Computed values

cubic AlAs, uniaxially strained by +0.5% along [001] by PBE+D3(BJ) → average volume per atom 22.9 A^3/atom [expt.: unstrained AlAs (F-43m): volume = 22.67 Å³/atom (diffraction)]
AlB2-type TaB2, (11-20) biaxial strain, ε = -3% by PET-MAD-S 1.6 (machine-learned potential) → total energy per atom referenced to zero strain 29.95 meV atom⁻¹, half-trace of the in-plane stress tensor (compression negative) -18.24 GPa
ZnMg2O3 (I4/mmm) by MS2 → reciprocal of the direction-averaged inverse hole effective mass 0.826 m_e
LaIn3 (Pm-3m), +1.5% uniaxial strain along [110] by PBEsol → density 7.645 g/cc, mean nearest-neighbour distance 3.318 Å, minimum first-shell distance around In 3.318 Å, longest In–X distance (X = first-shell neighbor) 3.377 Å, mean ε_trans -0.363 %
Pt (Fm-3m), under 5 GPa by LDA → average volume per atom 14.6 A^3/atom [expt.: Pt (Fm-3m) at ambient pressure: volume = 15.08 Å³/atom (diffraction)]
TiRu2Ta3 (P4/mmm) by r²SCAN → lowest zone-center optical phonon frequency (negative if imaginary) 86.64 cm⁻¹
ordered Sc0.5In0.5N (P3m1), (0001) biaxial strain, ε = -3% by PBE → calculated smallest valence-to-conduction band gap at the same k-point 1.410 eV
ZnTeO4 (P2/c) by PBEsol → lowest zone-center optical phonon frequency (negative if imaginary) 113.4 cm⁻¹
cubic BAs (F-43m) by PBEsol → density 5.221 g/cc, mean nearest-neighbour distance 2.069 Å, a-axis lattice constant 4.778 Å, average As-site bond length (4 nearest neighbors) 2.069 Å [expt.: density = 5.22 g/cm³, a = 4.78 Å (zincblende, 298 K)]
Ga2Au (Fm-3m) by r²SCAN → ΔH_f -0.23 eV/atom
orthorhombic FeSe2, (100) biaxial strain, ε = +2.4% by PET-MAD-S 1.6 (machine-learned potential) → average volume per atom 17.1 A^3/atom [expt.: unstrained FeSe2 (Pnnm): volume = 16.61 Å³/atom (diffraction)]
cubic CdCsCl3 by PBEsol → average volume per atom 28.3 A^3/atom [expt.: volume = 28.12 Å³/atom (diffraction)]
ZrNb3N4 (P-6m2) by SevenNet-0 (machine-learned potential) → lowest zone-center optical phonon frequency (negative if imaginary) 99.60 cm⁻¹
hexagonal CdSe by PBEsol (remark: doubtful) → linear thermal expansion coefficient parallel to the c axis at room temperature 2.515 ppm/K [expt.: linear thermal expansion coefficient = 2.45 10⁻⁶/K (wurtzite, along c, 300 K)]
PbAs2O6 (P-31m) by PET-OMAD-S (machine-learned potential) → isotropic shear modulus μ (Hill approximation) 54.43 GPa, Young's modulus (Voigt–Reuss–Hill average) 141.4 GPa, C11 258.1 GPa, C12 110.1 GPa, C13 63.10 GPa, C33 137.5 GPa
AuIn2 (Fm-3m) by PBEsol → mean density of states in a window of roughly ±0.2 eV centred on E_F 0.342 states/eV per atom, avg. Fermi velocity v_F 11.59 10⁵ m/s, intraband plasma frequency ω_p (isotropic average) 7.394 eV, (ρλ)_avg over directions 11.11 10⁻¹⁶ Ω m²
Mg3SbAs (C2/m) by PET-OMAD-S (machine-learned potential) → ΔH_f -0.48 eV/atom
Ru5Mo (P-6m2) by PBE → calculated bandgap 0.00 eV
TiNi (P4/nmm) by PBEsol → ρλ figure of merit for basal-plane transport 7.894 10⁻¹⁶ Ω m², ρλ product along [001] 13.77 10⁻¹⁶ Ω m²
Ga3Pt2 (P-3m1), constrained to the Pt2Al3 lattice by r²SCAN → ρλ product along [001] 25.05 10⁻¹⁶ Ω m²
tetragonal LaC2 (I4/mmm), (001) biaxial strain, ε = -1.2% by r²SCAN → average volume per atom 16.8 A^3/atom [expt.: unstrained LaC2 (I4/mmm): volume = 16.95 Å³/atom (diffraction)]
Heusler SnPd2Lu by optB88-vdW → average volume per atom 19.2 A^3/atom [expt.: volume = 18.34 Å³/atom (diffraction)]
rock-salt CdS (Fm-3m) by PBEsol → density 6.105 g/cc, mean nearest-neighbour distance 2.698 Å, a-axis lattice constant 5.397 Å, shortest Cd–X distance (X any atom) 2.698 Å [expt.: a = 5.464 Å (powder); CdS (P63mc): density = 4.8 g/cm³ (Ag-activated scintillator)]
B2 RuZr by LDA → mean density of states in a window of roughly ±0.2 eV centred on E_F 0.317 states/eV per atom, avg. Fermi velocity v_F 7.072 10⁵ m/s, isotropic shear modulus μ (Hill approximation) 84.20 GPa, Young's modulus (Voigt–Reuss–Hill average) 222.7 GPa, C11 365.8 GPa, C12 130.7 GPa
zinc-blende GaP (F-43m), -1% biaxial strain in the (111) plane by GFN1-xTB (tight binding) → average volume per atom 22.2 A^3/atom [expt.: unstrained GaP (F-43m): volume = 20.24 Å³/atom (diffraction)]
AlTiN2 (P-4m2) by PBEsol → average volume per atom 11.3 A^3/atom
layered CoLiO2 by RPBE → lowest zone-center optical phonon frequency (negative if imaginary) 227.8 cm⁻¹
delafossite InAgO2 (R-3m) by PBE → calculated bandgap 0.22 eV [expt.: band gap = 1.9 eV (α, delafossite)]
TiAgAl2 (P3m1) by MACE-MPA-0 (machine-learned potential) → ΔH_f -0.06 eV/atom
ZnNaSb (P4/nmm), under 3 GPa by optB86b-vdW → average volume per atom 22.5 A^3/atom [expt.: ZnNaSb (P4/nmm) at ambient pressure: volume = 24.61 Å³/atom (diffraction)]
MgO (Fm-3m), at 3 GPa by PBEsol → a-axis lattice constant 4.191 Å, density 3.638 g/cc, mean nearest-neighbour distance 2.095 Å, minimum first-shell distance around Mg 2.095 Å, longest Mg–X distance (X = first-shell neighbor) 2.095 Å, (V − V_0)/V_0 -1.820 % [expt.: MgO (Fm-3m) at ambient pressure: density = 3.58 g/cm³ (Irtran 5); MgO (face-centered cubic, Fm-3m) at ambient pressure: a = 4.21 Å (single crystal)]
cubic GaAs, (001) biaxial strain, ε = +2.4% by PBEsol → density 5.165 g/cc, mean nearest-neighbour distance 2.473 Å, minimum first-shell distance around Ga 2.473 Å, longest Ga–X distance (X = first-shell neighbor) 2.473 Å, strain perpendicular to the (001) plane -2.194 % [expt.: unstrained GaAs (zincblende, F-43m): density = 5.3 g/cm³ (300 K)]